{"compound": "TaPd", "space_group": "P4/mmm", "method": "r2SCAN+SOC", "mean atomic volume [Å3/atom]": 16.0}
{"compound": "monoclinic Ga4 In1 P2 Sb3", "space_group": "Cm, monoclinic", "system": "Si_Ga center (next to 1 P and 3 Sb), 1/12 substitution", "method": "r2SCAN meta-GGA", "electronic DOS in a window of about ±0.4 eV centered on the Fermi energy [states/eV per atom]": 0.179}
{"compound": "M'-type yttrium orthotantalate", "system": "Ag_Ta center, 1/4 substitution", "experiment": "YTaO4 (P2/c): optical gap = 5.1 eV (at an unstated temperature, from absorption and luminescence, on a powder)", "method": "DD-r2SCANH", "computed largest gap near E_F [eV]": 3.211, "computed occupied-unoccupied gap [eV]": 2.973}
{"compound": "tetragonal Ag1 Cu7", "space_group": "I4/mmm, tetragonal", "system": "(1 0 0) facet, thickness t = 5.5 Å", "method": "EAM (force field)", "γ_surf [J m⁻²]": 1.24}